ideal β-cristobalite silicon dioxide
functional: GGA-PBEsol
calculated Eg (direct): 5.480 eV
measured: SiO2 (P42/mnm): optical gap = 8.75 eV (single crystal, 290 K, optical absorption threshold)

NaTaF6 [Fm-3m], +1% biaxial strain in the (111) plane
functional: HSE
calculated Eg (direct): 8.593 eV
strain energy: 0.056 meV atom⁻¹
average in-plane normal stress (+ tensile, − compressive): 0.219 GPa

CaC2 [I4/mmm], -3.6% biaxial strain in the (110) plane
functional: WC
calculated Eg (direct): 1.999 eV

wurtzite cadmium telluride [P63mc, No. 186], shear strain of +3% between the [0001] and [11-20] directions
functional: HSE
calculated Eg (direct): 1.503 eV
directionally averaged hole effective mass (harmonic mean): 0.257 m_0
strain energy: 1.206 meV atom⁻¹
shear stress component: 0.363 GPa
measured: CdTe (P63mc): band gap = 1.47 eV (film, UV-Vis absorption); unstrained CdTe (zincblende, F-43m): hole mass = 0.63 m_e (300 K)

ordered MoSe1.5Te0.5 [P-6m2, No. 187]
functional: rev-vdW-DF2+SOC
calculated Eg (direct): 0.694 eV
measured: MoSe1.5Te0.5 (alloy, P63/mmc): optical gap = 1.42 eV (1 layer, photoluminescence peak)

CuNCO [P21/m, No. 11], biaxial ε∥ = -1.5%, (001) plane
functional: GLLB-SC
calculated Eg (direct): 5.392 eV

Al4Ga2AsSb5 [P3m1, No. 156]
functional: GAM
remark: doubtful: the gap is so narrow that the bands may be crossed or inverted
calculated Eg (direct): 0.077 eV

Y2MgO4 [Cmce, No. 64]
functional: HSE
calculated Eg (direct): 5.751 eV

Hg4CdZnSe2Te4 [C2, No. 5]
functional: HSE
calculated Eg (direct): 1.951 eV
directionally averaged hole effective mass (harmonic mean): 1.461 m_0

4H-germanium, shear strain of +4.5% between the [11-20] and [1-100] directions
functional: HSE
calculated Eg (direct): 0.302 eV

LaYO3 (lanthanum yttrium oxide) [R-3, No. 148], at 6 GPa
functional: HSE
calculated Eg (direct): 5.984 eV

chalcopyrite magnesium silicon phosphide
functional: QSGW
calculated Eg (direct): 2.248 eV
measured: band gap = 2.34 eV (chalcopyrite, UV-vis-NIR transmittance)

GaTlCl6 [C2, No. 5]
functional: r2SCAN+D3(BJ)
calculated Eg (direct): 2.868 eV

C3H5NTe2 [P-1, No. 2], at 4 GPa
functional: PBEsol+D3
calculated Eg (direct): 1.279 eV

C2As2F12N2Te4 [P21/c, No. 14], at 3 GPa
functional: HISS
calculated Eg (direct): 2.042 eV

Ag3CoC6N6 [P-31m, No. 162]
functional: MS1
calculated Eg (direct): 3.620 eV

Pb2ZnO2Cl2 [C2/m], +3% biaxial strain in the (001) plane, other dimensions held
functional: rev-vdW-DF2
calculated Eg (direct): 2.516 eV

Pb4CdS4Se [R3m, No. 160]
functional: HSE
calculated Eg (direct): 1.029 eV

C14H12Ag2F6N4S4 [P-1, No. 2]
functional: HSE06+D3(BJ)
remark: doubtful: the cell isn't fully relaxed
calculated Eg (direct): 2.625 eV

YOCl [R-3m]
functional: HSE06+D3
calculated Eg (direct): 6.314 eV
shear modulus (VRH average): 17.93 GPa
Young's modulus E in the Hill approximation: 46.37 GPa
C11: 130.6 GPa
C12: 43.00 GPa
C13: 11.48 GPa

Hg3BeSe2Te2 [Pmm2, No. 25]
functional: HSE
calculated Eg (direct): 0.261 eV

HfS3 [P21/m], +3% uniaxial strain along [100]
functional: TASK
calculated Eg (direct): 1.947 eV
measured: HfS3 (monoclinic ZrSe3-type, P21/m): smallest direct gap = 2.3 eV (nanostructure, UV-vis-NIR absorption)

ordered Ga0.875Al0.125Te0.375Se0.625 [P3m1, No. 156], at 8 GPa
functional: mTASK
calculated Eg (direct): 1.995 eV

Na3PSe4 (sodium tetraselenophosphate) [Pmn21, No. 31]
functional: MS0
calculated Eg (direct): 2.693 eV

Na5HF4 [C2/m, No. 12], (010) biaxial strain, ε∥ = +1%, ε⊥ = 0
functional: HSE
calculated Eg (direct): 6.648 eV
strain energy: 0.579 meV atom⁻¹
average in-plane normal stress (+ tensile, − compressive): 1.013 GPa

C10H7N3 [P-1, No. 2], (010) biaxial strain, ε∥ = +2.4%, ε⊥ = 0
functional: DFT-LDA
calculated Eg (direct): 2.197 eV

ordered Ga0.8Al0.2Sb [Cm, No. 8], biaxial ε∥ = -0.8%, (11-20) plane
functional: DFT-LDA
calculated Eg (direct): 0.263 eV
measured: Ga0.8Al0.2Sb (alloy, F-43m): band gap = 0.94 eV (300 K, cast ingot, p-type 8.6e17 to 2.8e18 cm-3, optical)

VMoReSe5Te [Cm, No. 8], shear strain of +1.8% between the [010] and [100] directions
functional: rev-vdW-DF2
calculated Eg (direct): 0.812 eV

AgTaO3 (silver tantalate) [C2/m, No. 12], at 3 GPa
functional: SCAN
calculated Eg (direct): 2.321 eV

SeOH2 [Pca21], at 1.5 GPa
functional: HSE06+D3
calculated Eg (direct): 3.407 eV
directionally averaged hole effective mass (harmonic mean): 2.470 m_0

K3AlF6 (potassium hexafluoroaluminate) [I4/mmm, No. 139]
functional: vdW-DF-cx
calculated Eg (direct): 5.938 eV

TaScN2O [Fmmm, No. 69]
functional: SCAN
calculated Eg (direct): 1.214 eV